DFT results

With GGA-PBEsol, we obtain for Ta₅N₆ [P6₃/mcm] (+1% (0001) biaxial strain) a cell parameter a of 5.223 Å, a cell parameter along the c axis of 10.29 Å, a crystallographic density Dx of 13.51 g/cm³, a mean nearest-neighbour (NN) spacing of 2.145 Å, a shortest N–neighbor distance in the first coordination shell of 2.132 Å and a distance from N to its farthest first-shell neighbor of 2.196 Å. In the lab, unstrained Ta5N6 (P63/mcm) shows a = 5.176, c = 10.353 Å (diffraction).
Calculations on PtPdSi [Amm2] (-0.8% (001) biaxial strain) with GGA-PBEsol yield a cell parameter a of 3.526 Å, a lattice parameter b of 10.97 Å, a cell parameter along the c axis of 6.553 Å, a crystallographic density Dx of 12.95 g/cm³, a mean nearest-neighbour (NN) spacing of 2.435 Å and a shortest Pd–neighbor distance in the first coordination shell of 2.379 Å.
With GGA-PBEsol, we obtain for LiAgP2S6 [C2] (-1.5% biaxial strain in the (010) plane) a cell parameter a of 10.91 Å, a lattice parameter b of 6.939 Å, a cell parameter along the c axis of 6.507 Å, a crystallographic density Dx of 3.076 g/cm³, a mean nearest-neighbour (NN) spacing of 2.144 Å and a shortest Ag–neighbor distance in the first coordination shell of 2.586 Å.
Calculations on ordered GaP₀.₆As₀.₄ [R3m] (-2.25% (0001) biaxial strain) with GGA-PBE yield a cell parameter a of 3.871 Å, a cell parameter along the c axis of 48.98 Å, a crystallographic density Dx of 4.635 g/cm³, a mean nearest-neighbour (NN) spacing of 2.387 Å, a shortest Ga–neighbor distance in the first coordination shell of 2.373 Å and a distance from Ga to its farthest first-shell neighbor of 2.478 Å.
With GGA-PBE, we obtain for HfNiGe₂ [Pmc2₁] (+1% (001) biaxial strain) a cell parameter a of 3.159 Å, a lattice parameter b of 6.807 Å, a cell parameter along the c axis of 6.222 Å, a crystallographic density Dx of 9.492 g/cm³, a mean nearest-neighbour (NN) spacing of 2.509 Å and a shortest Ni–neighbor distance in the first coordination shell of 2.408 Å.
With GGA-PBE, we obtain for Cd₂InGaO₅ [P6₃/mmc] a cell parameter a of 3.482 Å, a cell parameter along the c axis of 24.25 Å, a crystallographic density Dx of 6.382 g/cm³, a mean nearest-neighbour (NN) spacing of 2.106 Å, a shortest O–neighbor distance in the first coordination shell of 1.959 Å and a distance from O to its farthest first-shell neighbor of 2.262 Å.
Calculations on Li₂PdP₂O₇ [Imma] (uniaxial strain ε = +0.75% along [100]) with GGA-PBE yield a cell parameter a of 6.554 Å, a lattice parameter b of 13.15 Å, a cell parameter along the c axis of 7.275 Å, a crystallographic density Dx of 3.116 g/cm³, a mean nearest-neighbour (NN) spacing of 1.656 Å and a shortest Li–neighbor distance in the first coordination shell of 1.974 Å. As measured, Li2PdP2O7 (Imma) has a = 7.495, b = 12.586, c = 5.812 Å (diffraction, on the paper's own axes).
With GGA-PBEsol, we obtain for GaAlNAs [Pmm2] (-2% uniaxial strain along [001]) a cell parameter a of 3.536 Å, a lattice parameter b of 3.642 Å, a cell parameter along the c axis of 4.949 Å, a crystallographic density Dx of 4.838 g/cm³, a mean nearest-neighbour (NN) spacing of 2.090 Å and a shortest As–neighbor distance in the first coordination shell of 2.356 Å.